Experiment gives TiNd2O5 (Pnma) a volume of 14.61 Å³/atom (diffraction). r²SCANh predicts that orthorhombic TiNd2O5 has a mean atomic volume of 15 Å^3/atom.
vdW-DF3-opt2 gives ZrS5 (space group Cmcm) a mean atomic volume of 22 Å^3/atom.
r2SCAN predicts that Ti6SnSb (titanium tin antimonide) (space group Pm-3) has a mean atomic volume of 18 Å^3/atom.
r²SCAN+rVV10 predicts that In2SnS (indium tin sulfide) (space group I-42d) has a mean atomic volume of 31 Å^3/atom.